Simulation summary

Compound & Space group & Case & observed & Theory & Remark & Result \\
\hline
Hf2MnIr2NiAl2 & #115 & - & - & PBEsol & - & lowest optical phonon at the zone centre (negative if imaginary) 93.40 cm⁻¹ \\
Y2O3 & #61 & in the In2O3 lattice & unstrained Y2O3 (Ia-3): electronic permittivity = 3.64, refractive index = 1.89 (polycrystal, at 1060 nm) & PBEsol & - & lowest optical phonon at the zone centre (negative if imaginary) 55.10 cm⁻¹; mean electronic relative permittivity 4.420; long-wavelength refractive index (mean over directions) 2.102 \\
Ca4Pd3PtZn2 & #5 & - & - & PET-OMat-S (machine-learned potential) & - & lowest optical phonon at the zone centre (negative if imaginary) 66.40 cm⁻¹ \\
MgPdGa & #107 & - & - & WC & - & lowest optical phonon at the zone centre (negative if imaginary) 133.3 cm⁻¹ \\
ScTa2Ga4 & I4/mmm & - & - & HSEsol & - & lowest optical phonon at the zone centre (negative if imaginary) 85.47 cm⁻¹ \\
SnCo2SeS2 & C2/m & - & - & PET-OMat-S (machine-learned potential) & - & lowest optical phonon at the zone centre (negative if imaginary) -47.08 cm⁻¹ \\
MnPt2Sb & #139 & - & - & PBEsol & - & lowest optical phonon at the zone centre (negative if imaginary) 66.00 cm⁻¹ \\
FeCu7 & #225 & - & - & MACE-MPA-0 (machine-learned potential) & - & lowest optical phonon at the zone centre (negative if imaginary) 100.7 cm⁻¹ \\
Lu2C3N6 & #12 & - & - & PET-MAD-S 1.6 (machine-learned potential) & - & lowest optical phonon at the zone centre (negative if imaginary) 76.77 cm⁻¹ \\
YCuTe2 & C2/m & - & - & HSE12s & - & lowest optical phonon at the zone centre (negative if imaginary) 48.92 cm⁻¹ \\
Ni2AgCuIn8 & #89 & - & - & PET-OMat-S (machine-learned potential) & - & lowest optical phonon at the zone centre (negative if imaginary) 43.49 cm⁻¹ \\
WCu2Zn & P4/mmm & - & - & r2SCAN & - & lowest optical phonon at the zone centre (negative if imaginary) 115.9 cm⁻¹ \\
AgMgPS2O2 & #5 & - & - & MACE-MPA-0 (machine-learned potential) & - & lowest optical phonon at the zone centre (negative if imaginary) 52.38 cm⁻¹ \\
WCo3Si5 & #119 & - & - & PET-OMat-S (machine-learned potential) & - & lowest optical phonon at the zone centre (negative if imaginary) 119.5 cm⁻¹ \\
C16H8Br2P2O2 & #14 & - & - & r2SCAN+D3(BJ) & doubtful: the cells may differ in a second way, such as a distortion that only some of them made, so their differences needn't come from the stated change & lowest optical phonon at the zone centre (negative if imaginary) -42.58 cm⁻¹ \\
Mo3GaC2 & P63/mmc & - & - & PET-OMat-S (machine-learned potential) & - & lowest optical phonon at the zone centre (negative if imaginary) 55.53 cm⁻¹ \\
AgCrRh2 & #123 & - & - & PBEsol & - & lowest optical phonon at the zone centre (negative if imaginary) 102.0 cm⁻¹ \\
ZnIn2GeO6 & P-6m2 & - & - & MACE-MPA-0 (machine-learned potential) & - & lowest optical phonon at the zone centre (negative if imaginary) 58.80 cm⁻¹ \\
Hg2Zn6S7Se & P3m1 & - & - & Stillinger-Weber (force field) & - & lowest optical phonon at the zone centre (negative if imaginary) 23.62 cm⁻¹ \\
Rb2Pb3Te5 & C2/m & - & - & PBEsol & - & lowest optical phonon at the zone centre (negative if imaginary) 10.50 cm⁻¹ \\
YScZn6 & #123 & - & - & PET-MAD-S 1.6 (machine-learned potential) & - & lowest optical phonon at the zone centre (negative if imaginary) -46.63 cm⁻¹ \\
Zr2CoPtCu2Al2 & P-4m2 & - & - & HSE06 & - & lowest optical phonon at the zone centre (negative if imaginary) 30.27 cm⁻¹ \\
tetragonal CsO2 & - & (001) plane strained biaxially by -1.2% & - & PBEsol & - & lowest optical phonon at the zone centre (negative if imaginary) 142.0 cm⁻¹ \\
Sc2N3 & #164 & in the U2N3 lattice & - & r2SCAN & - & lowest optical phonon at the zone centre (negative if imaginary) -205.9 cm⁻¹ \\